{"formula": "K5CuAs2", "sg": "P63/mmc", "xc": "r2SCAN+rVV10", "magnetic moment [μB/atom]": 0.00}
{"formula": "CaCr2O4 (calcium chromite)", "sg": "P21/m, No. 11", "xc": "r2SCAN+U", "largest atomic moment [μB]": 2.42, "magnetisation [T]": 0.00, "lead of parallel spins over the best other order [meV per magnetic atom]": -43, "experiment": "CaCr2O4 (Pnma): ordered moment = 2.88 μB (for Cr, 1.5 K, neutron powder diffraction)"}
{"formula": "BaLu2ZnO5", "sg": "I4/mcm, No. 140", "xc": "r²SCAN", "electronic permittivity by r2SCAN": 4.38}
{"formula": "monoclinic lithium zirconate", "xc": "r2SCAN0", "volume [Å³/atom]": 10.0}
{"formula": "Y2U2S3", "sg": "R-3m, No. 166", "xc": "r²SCAN", "magnetic moment [μB/atom]": 0.00}
{"formula": "Hg2S", "sg": "Pnma, No. 62", "xc": "r2SCAN+rVV10", "density [g/cm³]": 9.41, "energy above competing phases [meV/atom]": 79, "cohesive energy [eV/atom]": 1.60}
{"formula": "MnAs2O4", "sg": "P42/mbc", "xc": "r2SCAN+U", "computed least direct gap [eV]": 2.34}
{"formula": "CsCrBr3 (cesium chromium tribromide)", "sg": "I4/mcm, No. 140", "xc": "r2SCAN+U+rVV10", "density [g/cm³]": 4.69, "states at Fermi level [per eV per atom]": 0.076}
{"formula": "BaYTa2N5", "sg": "P4/mmm, No. 123", "xc": "r²SCAN", "formation energy [eV/atom]": -1.49}
{"formula": "BaCoF4", "sg": "I41/a, No. 88", "xc": "PBE+U", "largest atomic moment [μB]": 2.53, "magnetisation [T]": 0.00, "lead of parallel spins over the best other order [meV per magnetic atom]": -1, "experiment": "BaCoF4 (Cmc21): ordered moment = 3.4 μB (for Co, 4.7 K)"}
{"formula": "TaVO4", "sg": "P21212", "xc": "r2SCAN+rVV10", "volume [Å³/atom]": 10.9}
{"formula": "Na2SiAs2", "sg": "Ibam, No. 72", "xc": "r²SCAN", "computed least direct gap [eV]": 1.25}